First-principles data

Crystal & Space group & System & Functional & Remark & Result & measured \\
\hline
N5 Nb2 Ta3 & Amm2 & S replacing N (S_N) (site 2 of 5), 20% S & DFT-LDA & - & density of states within about 0.4 eV of the Fermi level 0.239 states/eV per atom & - \\
Fe5Co2 & C2/m & - & MEAM (force field) & - & shear modulus (Hill average) 81.63 GPa; Young's modulus (Hill average) 214.5 GPa; Poisson's ratio (Hill average) 0.314; longitudinal speed of sound in a polycrystal 6.073 km/s; transverse speed of sound in a polycrystal 3.162 km/s; elastic Debye temperature 466.2 K & - \\
indium monoselenide & R3m & ultrathin sheet, 2 layers & HSE06@PBE & - & electron affinity 4.32 eV & InSe (layered, R3m): electron affinity 4.45 eV (few layers) \\
Ge1 N8 Si2 Sn1 Zn4 & P1 & - & DFT (PBE) & - & volume 11.6 Å³/atom & - \\
Bi2 Ge1 Sb2 Te7 & P3̄m1 & P replacing Te (P_Te) (next to 3 Ge and 3 Sb), 1 in 21 & rev-vdW-DF2 & - & substitution energy 0.95 eV & - \\
η2-AlCu & - & (100) facet, 15.9 Å film & revPBE & doubtful: it includes the strain energy of another functional's geometry & surface energy 1.37 J/m2 & - \\
dicalcium nitride & R3̄m & (112̄0) facet, 8.9 Å film & DFT (PBEsol) & - & density of states within about 0.2 eV of the Fermi level 0.339 states/eV per atom & - \\
S5 Se1 Zn6 & Cm & neutral antisite Se on the S sublattice (Se_S) (site 2 of 5), 24-atom cell & DFT (PBEsol) & - & theoretical widest gap near the Fermi level 1.588 eV; theoretical gap between filled and empty levels 1.588 eV & - \\
CoNi & R-3m & (10-10) surface, 5.6 Å film & optB88-vdW & doubtful & magnetic moment 1.24 μB/atom & - \\
S1 Se1 Te2 Zn4 & P4̄2m & - & PBE+D3 & - & volume 24.5 Å³/atom & - \\
Co2PtPd & Pmmm & (110) surface, 6.5 Å film & DFT (PBE) & - & mean distance to the nearest neighbour 2.585 Å; distance between the film's outermost nuclei 4.412 Å; shortest distance between two atoms 2.569 Å & - \\
As2 Mg1 Sn1 & R3m & (112̄0) facet, 6.4 Å film & revPBE & - & electron affinity 4.81 eV & - \\
Bi3 Se1 Te2 & P3m1 & P replacing Se (P_Se) (site 1 of 2), 1 in 6 & PBE+D3(BJ) & - & lattice constant a 4.311 Å; lattice constant c 23.58 Å; mean distance from the doped site to its 3 nearest neighbours 2.770 Å; change in volume per atom -0.931 % & - \\
Si7 Sn1 & P4̄m2 & Ga replacing Si (Ga_Si) (site 3 of 4), 7.14% Ga & r2SCAN meta-GGA & - & lattice constant a 3.945 Å; lattice constant c 11.25 Å; mean distance from the doped site to its 4 nearest neighbours 2.404 Å; change in volume per atom 0.823 % & - \\
CsCl-type cesium hydride & - & (110) facet, 16.3 Å film & HSE06 hybrid DFT & - & ionization potential 3.47 eV & - \\
Hf1 S1 Se1 & P2₁/m & neutral Se vacancy (V_Se), 24-atom cell, from the pure elements & r2SCAN+D3(BJ) & - & formation energy 3.94 eV & - \\